First-principles data

HSE06+D3 run on InAlS3 (Cmc21, no. 36), 2D sheet, 3 layers thick finished: cleavage energy Ecl = 0.22 J/m²
SCAN+rVV10 run on ScPd6Sn2 (P-62m, no. 189), (10-10)-oriented surface, 19.4 Å slab finished: WF = 4.77 eV
DFT (PBEsol) run on Ti2Pt2In (P4/mbm) finished: bulk modulus K = 171 GPa
PET-OMat-S (machine-learned potential) run on YAu3 (Pmmn) finished: enthalpy of formation = -0.74 eV atom⁻¹
DFT (PBEsol) run on SrCaAl2O5 (Cm, no. 8) finished: electron effective mass m* = 0.44 mₑ
hybrid DFT (HSE06) run on YScIr (P-62m, no. 189), (10-10)-oriented surface, 12.2 Å slab finished: computed bandgap energy = 0.00 eV
MACE-MPA-0 (machine-learned potential) run on CaPd2NiGa4 (R-3m, no. 166), cobalt-for-palladium substitution, 1-in-8 replacement finished: substitution energy = 0.81 eV
hybrid DFT (HSE06) run on ThCoSb (F-43m), neutral Th vacancy, 48-atom cell (remark: doubtful) finished: computed largest energy gap near the Fermi level = 0.476 eV
HSEsol run on CaPd6In6 (C2/m, no. 12) finished: electronic density of states near the Fermi level (within about 0.4 eV) = 0.390 states/eV per atom
hybrid DFT (HSE06) run on MnZn2O3 (Cc, no. 9), fluorine-for-oxygen substitution (site 1 of 3), 1-in-18 replacement (remark: doubtful: it includes the strain energy of another functional's geometry) finished: substitution energy = 0.29 eV
DFT (LDA) run on MnRh (Pm-3m, no. 221), neutral manganese vacancy, Mn-rich case, periodic cell with 32 atoms (remark: doubtful: it includes the strain energy of another functional's geometry) finished: defect formation energy = 1.59 eV
DFT (r2SCAN) run on TiMnRhGe, (110) film, about 13 Å thick, with Pb for the outermost Ge (remark: doubtful: the cells may be in different spin or electronic states, so their differences needn't come from the stated change) finished: net magnetization = 0.32 μ_B/atom
TPSS run on CrPd2O6, neutral chromium antisite on the palladium site in a sheet, 27 atoms/cell finished: M_tot per cell = 8 Bohr magnetons, largest local magnetic moment (spin contribution) = 2.086 Bohr magnetons
r2SCAN+SOC run on NbPd7 (I4/mmm) (remark: doubtful: it includes the strain energy of another functional's geometry) finished: enthalpy of formation = -0.30 eV atom⁻¹
r2SCAN+SOC run on MgYSn2 (P4/mmm, no. 123) finished: electronic density of states near the Fermi level (within about 0.4 eV) = 0.465 states/eV per atom
revTPSS run on NaSrAs (F-43m, no. 216), (110)-oriented surface, 12.6 Å slab finished: computed minimum vertical band gap = 1.106 eV
DFT (r2SCAN) run on MgV2O4 (I41/amd, no. 141), ruthenium-for-vanadium substitution, 1-in-8 replacement finished: electronic density of states near the Fermi level (within about 0.4 eV) = 0.325 states/eV per atom, spin polarization near EF = 10.82 %, largest local magnetic moment (spin contribution) = 1.610 Bohr magnetons
DFT (LDA) run on Sc4P3Te (P63/mmc, no. 194), neutral tellurium interstitial, 48 atoms/cell finished: electronic density of states near the Fermi level (within about 0.4 eV) = 0.308 states/eV per atom
MS1 run on YBiO3 (R-3, no. 148), (0001)-oriented surface, 14.8 Å slab finished: ionisation energy = 6.13 eV
hybrid DFT (HSE06) run on Nb4ZnAlC2 (P-6m2) finished: electronic density of states near the Fermi level (within about 0.4 eV) = 0.367 states/eV per atom
RPA@r2SCAN run on NaLi3C2O6 (P-3m1) finished: enthalpy of formation = -1.84 eV atom⁻¹
DFT (PBEsol) run on ScBi3O6 (P21/c, no. 14), (010)-oriented surface, 6.2 Å slab finished: computed bandgap energy = 2.09 eV
rMS-RPBEl run on Ta4OsRu3 (C2, no. 5) finished: electronic density of states near the Fermi level (within about 0.4 eV) = 0.674 states/eV per atom
DFT (PBEsol) run on CaLa3Se4 (Pm-3m), neutral Se-on-Ca antisite, 32-atom cell finished: electronic density of states near the Fermi level (within about 0.4 eV) = 0.364 states/eV per atom
PET-OMat-S (machine-learned potential) run on CrCoPt2 (P4/mmm, no. 123) finished: average volume per atom = 13.7 Å3/atom; vs experimental value: volume = 13.66 Å³/atom (diffraction)
DFT (PBEsol) run on HfTa3C2As2 (P3m1, no. 156) finished: elastic stiffness coefficient c33 = 386.8 GPa, elastic stiffness coefficient c44 = 190.2 GPa, Hill-averaged Poisson ratio = 0.239, speed of sound (longitudinal, polycrystalline) = 5.619 km s⁻¹, isotropic aggregate VS = 3.288 km s⁻¹, Debye temperature from elastic constants = 447.9 K
DFT (r2SCAN) run on B8 AlP, silver-for-aluminum substitution, 1-in-24 replacement finished: electronic density of states near the Fermi level (within about 0.4 eV) = 0.203 states/eV per atom
DFT (r2SCAN) run on SrIrSi (P4/nmm, no. 129), (100)-oriented surface, 10.2 Å slab (remark: doubtful) finished: electronic density of states near the Fermi level (within about 0.2 eV) = 0.614 states/eV per atom
hybrid DFT (HSE06) run on Rh3Cu5 (R-3m, no. 166), neutral nitrogen interstitial, 32 atoms/cell finished: electronic density of states near the Fermi level (within about 0.4 eV) = 0.519 states/eV per atom
r2SCAN+D3(BJ)+SOC run on Sn2Ge5 (P-1, no. 2), silicon-for-germanium substitution (site 2 of 5), 1-in-20 replacement finished: electronic density of states near the Fermi level (within about 0.4 eV) = 0.056 states/eV per atom
DFT (r2SCAN) run on TiAl5 (C2/m, no. 12) finished: average volume per atom = 16.0 Å3/atom
HISS run on Hf2Se3 (P21/m), (010) surface, 7.3 Å film finished: WF = 4.64 eV